Computed values

Formula, Symmetry, System, Theory, Result, experimental value
orthorhombic K2LiOsO6, "Imm2, orthorhombic", -, r2SCAN, enthalpy of formation -1.4 eV/atom, -
NbFe3B2, P6/mmm, -, PBE, magnetic moment per atom 0.2 μB per atom, -
cubic Lu2SnS4, "Fd-3m, cubic", -, r2SCAN, theoretical minimum direct band gap 1.70 eV, -
LaRuB, P4/nmm, -, PBE, enthalpy of formation -0.3 eV/atom, -
monoclinic SrFeH8, "P21/m, monoclinic", without spin polarization, PBE, volume 8 Å³/atom, -
monoclinic NaPbFe2O6, "Pc, monoclinic", -, r2SCAN, theoretical band-gap energy 0.0 eV, -
orthorhombic PdSn2, "Cmce, orthorhombic", -, r2SCAN, magnetic moment per atom 0.0 μB per atom, -
ZrP2, Pnma, -, r2SCAN, enthalpy of formation -1.1 eV/atom, -
cubic BaRhAs, "P213, cubic", -, r2SCAN, magnetic moment per atom 0.0 μB per atom, -
trigonal Fe3Cr5S12, "P3, trigonal", -, r2SCAN, magnetic moment per atom 0.2 μB per atom, -
monoclinic KTcO(PO4), "Cm, monoclinic", -, r2SCAN, magnetic moment per atom 0.0 μB per atom, -
monoclinic Cs2Li2MgCrTe4, "C2/m, monoclinic", -, r2SCAN, highest magnetic moment on any atom 3.68 μ_B, -
tetragonal CuMgF4, "I41md, tetragonal", -, r2SCAN, enthalpy of formation -2.8 eV/atom, -
tetragonal MnFe2P2, "I4/mmm, tetragonal", -, PBE, highest magnetic moment on any atom 3.81 μ_B; volume magnetization μ_0M 0.69 T; magnitude of the spin polarisation of the Fermi-level density of states 21 %; energy advantage of parallel spin alignment over the best alternative arrangement 61 meV per magnetic atom, -
orthorhombic Be2PN3, "Imm2, orthorhombic", without spin polarization, PBE, volume 8 Å³/atom, -
monoclinic lithium perchlorate, "Cc, monoclinic", -, r²SCAN+rVV10, volume 12 Å³/atom, "LiClO4 (Pnma): volume 11.91 Å³/atom (173 K, diffraction)"